[DFT (r2SCAN)] V₆OsGe [Pm3̄, cubic]: net moment = 0.0 μB/atom
[DFT (r2SCAN)] kesterite-type Cu₂ZnSnS₄: density-of-states mass of the electrons = 0.127 mₑ, electron mass in the lightest direction = 0.14 mₑ, electron mass in the heaviest direction = 0.143 mₑ, electrons' distance to the next band at their edge = 1.67 eV, density-of-states mass of the holes = 1.121 mₑ, hole mass in the lightest direction = 0.77 mₑ
[r2SCAN+rVV10] In₂Te₅(I) [Cc, monoclinic]: density-of-states mass of the electrons = 0.72 mₑ, electron mass in the lightest direction = 0.19 mₑ, electron mass in the heaviest direction = 1.00 mₑ, electrons' distance to the next band at their edge = 0.25 eV, density-of-states mass of the holes = 1.70 mₑ, hole mass in the lightest direction = 0.24 mₑ
[r2SCAN+U] MnF₂ [P4₂/nmc, tetragonal]: largest atomic moment = 4.31 μB, magnetisation = 0.00 T, lead of parallel spins over the best other order = -8.4 meV per magnetic atom; vs expt.: MnF2 (rutile, P42/mnm): ordered moment 5 μB (for Mn)
[DFT (r2SCAN)] CsW₃O₉ [P6/mmm, hexagonal]: net moment = 0.0 μB/atom
[vdW-DF-cx] rhombohedral CsGeI₃: volume = 41 Å³/atom; vs expt.: volume 42.79 Å³/atom (293 K, diffraction)
[PBEsol, at 300 K with vibrations] rock salt YbS: volume at 300 K with vibrations by PBEsol = 20.69 Å³ per atom; vs expt.: volume 22.87 Å³/atom (diffraction)
[DFT (r2SCAN)] Y₄MgAg₃ [Im3̄m, cubic]: net moment = 0.0 μB/atom